Compound; Symmetry; System; Functional; Calculated maximum bandgap in the neighbourhood of the Fermi energy [eV]; Calculated HOMO-LUMO gap [eV]; lab value
wolframite-type magnesium molybdate; P2/c, No. 13; Se substituting for Mo (Se(Mo)), 1 in 4; M05; 4.753; 4.753; MgMoO4 (C2/m): optical gap 4.97 eV (the energy at which the edge's Urbach tails converge, from 100 to 500 K, by optical absorption, on a single crystal)
Cs₂Al₂As₂O₉; P1̄, No. 2; -; AM05; 4.179; 4.179; -